Calculated properties

When PtFe6Ni7 (#123) is calculated with PBEsol, the theoretical density is 10.00 g/cm^3, the mean nearest-neighbour distance is 2.483 Å, the lattice parameter along the a axis is 2.518 Å, the c is 24.65 Å and the avg. NN distance at the Pt site (12 neighbors) is 2.600 Å. We ran PBEsol+DMFT on Ni3FePt4 (#123) and found that its largest long-lived d-shell local moment in the paramagnetic state is 2.692 μ_B and its maximum short-time (τ = 0) d-shell moment is 2.901 μ_B. We ran r2SCAN+rVV10 on HfPd2Se6 (#12) and found that its shortest Pd nearest-neighbour distance is 2.478 Å and its distance from Pd to its farthest first-shell neighbor is 2.563 Å. We ran MACE-MPA-0 (machine-learned potential) on Fe3Ir4 (#139) and found that its elastic tensor component C44 is 151.3 GPa, its Poisson's ratio (Voigt–Reuss–Hill average) is 0.277, its longitudinal sound speed in the polycrystalline material is 4.741 km/s, its polycrystalline shear wave velocity is 2.633 km/s and its θD^el is 367.6 K. We ran HSE06 on MoO3-II (#11) (under uniaxial strain of -3% in the [100] direction) and found that its calculated direct gap Eg,dir is 3.478 eV. Experimentally, MoO3 (orthorhombic alpha-MoO3, Pnma) has a smallest direct gap of 3.2 eV (nanostructure, diffuse reflectance spectroscopy). We ran vdW-DF-cx on CrSe (#194) and found that its E_f is -0.25 eV atom⁻¹. We ran r2SCAN+D3(BJ) on C4H8N10O8 (#2) (at 2 GPa) (remark: doubtful) and found that its conduction-band effective mass is 4.20 m_0. When ZrAuIn (#215) is calculated with optB86b-vdW (remark: doubtful: it includes the strain energy of another functional's geometry), the E_f is -0.22 eV atom⁻¹. When LiVTe2 (#194) is calculated with HSE06, the calculated bandgap energy is 0.64 eV. We ran GW (G0W0 from PBE) on Ba2LaTaO6 (R-3) (+1.5% uniaxial strain along [1-100], other dimensions held) and found that its calculated direct gap Eg,dir is 5.062 eV. We ran HSE06+D3 on C6H11NO5 (#1) (at 1 GPa) and found that its distance from N to its farthest first-shell neighbor is 1.051 Å and its volumetric strain is -3.693 %. We ran PET-OMAD-S (machine-learned potential) on Mg2Pb3SnS6 (#156) and found that its E_f is -0.81 eV atom⁻¹. We ran PET-OMat-S (machine-learned potential) on CeMn3B2 (#191) and found that its E_f is -0.34 eV atom⁻¹. When HfSnPtSe6 (#146) is calculated with PET-OMat-S+D3(BJ) (machine-learned potential) (remark: doubtful: it relaxed to a cell whose proportions differ from the given one's by over 8%), the compression modulus is 41 GPa. We ran r²SCAN on IrGe (#62) (at 3 GPa) and found that its mean atomic volume is 15.4 A^3/atom. As measured, IrGe (Pnma) at ambient pressure has a volume of 15.37 Å³/atom (diffraction). We ran r2SCAN+SOC on Zn6Te5Se (#12) and found that its electronic density of states near the Fermi level (within about 0.4 eV) is 0.359 states/eV per atom.